Computed values

AgYCaSe3 (P2_1/m) was studied in HSE06 hybrid DFT, where its theoretical lowest direct bandgap equals 1.59 eV and its theoretical fundamental gap including spin–orbit effects equals 1.52 eV.
Within HSE06 hybrid DFT, MnRhSnO6 (P42nm) is found to have a theoretical lowest direct bandgap of 1.62 eV.
Mg2BiYO6 (R3) was studied in HSE06 hybrid DFT, where its theoretical lowest direct bandgap equals 3.51 eV, its theoretical fundamental gap including spin–orbit effects equals 3.43 eV and its theoretical SOC-corrected minimum direct gap equals 3.53 eV.
Within HSE06 hybrid DFT, manganese metastannate (MnSnO3) (R-3c) is found to have a theoretical lowest direct bandgap of 2.51 eV and a theoretical fundamental gap including spin–orbit effects of 2.50 eV.
magnesium oxide (MgO) (P3m1) was studied in HSE06 hybrid DFT, where its theoretical lowest direct bandgap equals 5.22 eV and its theoretical fundamental gap including spin–orbit effects equals 5.22 eV. Experiment gives MgO (Fm-3m) a band gap of 7.8 eV. Experiment gives MgO (magnesia, Fm-3m) a band gap of 7.8 eV.
Within HSE06 hybrid DFT, Cd2HgMgS4 (I-42m) is found to have a theoretical lowest direct bandgap of 2.21 eV, a theoretical fundamental gap including spin–orbit effects of 2.20 eV and a theoretical SOC-corrected minimum direct gap of 2.20 eV.
Within HSE06 hybrid DFT, ScSeCl (P42/mmc) is found to have a theoretical lowest direct bandgap of 2.13 eV and a theoretical fundamental gap including spin–orbit effects of 2.03 eV.
NpZn3Cs2F12 (R-3m) was studied in HSE06 hybrid DFT, where its theoretical lowest direct bandgap equals 4.10 eV.
C10H30N4NiO6 (P-1) was studied in r2SCAN+rVV10, where its theoretical lowest direct bandgap equals 3.53 eV.
C32H16Cl2GeN8 (P-1) was studied in HSE06 hybrid DFT, where its theoretical lowest direct bandgap equals 1.33 eV and its theoretical fundamental gap including spin–orbit effects equals 1.30 eV.
Ag2Sr5O8 (I4/mmm) was studied in HSE06 hybrid DFT, where its theoretical lowest direct bandgap equals 2.34 eV and its theoretical fundamental gap including spin–orbit effects equals 2.30 eV.
LaKTe4 (P4/nbm) was studied in HSE06 hybrid DFT, where its theoretical lowest direct bandgap equals 1.82 eV, its theoretical fundamental gap including spin–orbit effects equals 0.92 eV and its theoretical SOC-corrected minimum direct gap equals 1.71 eV.
Np2AgK3S6 (C2/m) was studied in HSE06 hybrid DFT, where its theoretical lowest direct bandgap equals 2.15 eV.
Within HSE06 hybrid DFT, C9H13NOS2 (P2_1/m) is found to have a theoretical lowest direct bandgap of 3.84 eV and a theoretical fundamental gap including spin–orbit effects of 3.77 eV.
SnRb2IBr5 (I4mm) was studied in HSE06 hybrid DFT, where its theoretical lowest direct bandgap equals 1.73 eV, its theoretical fundamental gap including spin–orbit effects equals 1.52 eV and its theoretical SOC-corrected minimum direct gap equals 1.52 eV.
mullite-type Mn2LaO5 was studied in HSE06 hybrid DFT, where its theoretical lowest direct bandgap equals 3.20 eV.
Within HSE06 hybrid DFT, TlCu(SO4)2 (P-3) is found to have a theoretical lowest direct bandgap of 1.35 eV and a theoretical fundamental gap including spin–orbit effects of 1.26 eV.
Within HSE06 hybrid DFT, Sn4OSe3 (Pmn2_1) is found to have a theoretical lowest direct bandgap of 1.48 eV, a theoretical fundamental gap including spin–orbit effects of 0.84 eV and a theoretical SOC-corrected minimum direct gap of 1.45 eV.
Within HSE06 hybrid DFT, K3CeCr2O8 (Cm) is found to have a theoretical lowest direct bandgap of 1.74 eV.
Within r2SCAN+U, MnCuLa2O6 (C2/m) is found to have a theoretical lowest direct bandgap of 0.58 eV.
UGdRa2O6 (Fm-3m) was studied in HSE06 hybrid DFT, where its theoretical lowest direct bandgap equals 4.07 eV.
UOIBr (Pc) was studied in HSE06 hybrid DFT, where its theoretical lowest direct bandgap equals 1.83 eV.
MgAgCsBr4 (P2_1/m) was studied in HSE06 hybrid DFT, where its theoretical lowest direct bandgap equals 4.00 eV and its theoretical fundamental gap including spin–orbit effects equals 3.96 eV.
Within HSE06 hybrid DFT, Pa3Tl2Se8 (C2/m) is found to have a theoretical lowest direct bandgap of 0.39 eV.